First-principles data

NaDyMgSe3 [P21/c] | r2SCAN (remark: 4f moments left out) | net magnetic moment μ: 0.00 Bohr magnetons per atom
WRh4Zn3 [P4/mmm] | r2SCAN | B0: 222 GPa
La4Y2Cu3P3O6 [Cmc21] | r2SCAN | shear modulus: 61 GPa | modulus of elasticity: 156 GPa
Pt₂Co₃La(213̄1) surface [P6/mmm] | r2SCAN | work function φ: 3.83 eV
Tl2CdO2 [R-3m] | DD-r²SCANH with spin-orbit coupling | energy by which the lowest direct gap exceeds the band gap with the DD-r2SCANH functional: 1.06 eV
Co₃HfB₂ [P6/mmm] | r2SCAN | mean atomic volume: 10.0 Å^3/atom; vs experiment: volume = 10.27 Å³/atom (diffraction)
V₄Mn₃Ni₃O₁₆(110) surface [C2] | r²SCAN+U | surface energy σ: 0.93 J/m²
ZnLa₂SrO₅ [I4/mcm], no spin | r2SCAN | mass density: 6.36 g/cm3 | cohesion energy: 5.85 eV/atom
HfMgAs₂ [R3̄m] | r2SCAN | mean atomic volume: 20.5 Å^3/atom
chalcopyrite AlCuTe₂(101) surface | r2SCAN | surface energy σ: 0.43 J/m²
Fe₂Sr₂BaN₄ [Immm] | HSE06 | theoretical band gap Eg: 1.51 eV
FeSe₂ [Pbca] | r²SCAN+rVV10 | net magnetic moment μ: 0.00 Bohr magnetons per atom
SrLaSbS4 [Pnma] | r²SCAN+rVV10 | net magnetic moment μ: 0.00 Bohr magnetons per atom
MgLi₂C₃ [P4̄n2] | DD-RSH-CAM | theoretical DD-RSH-CAM minimum direct gap minus fundamental gap: 0.80 eV
SrHf(BO3)2 [P-31c] | HSE06 | theoretical band gap Eg: 6.97 eV
Zr₂ScC₂O₂(112̄6) surface [R3̄m] | r2SCAN | work function φ: 2.51 eV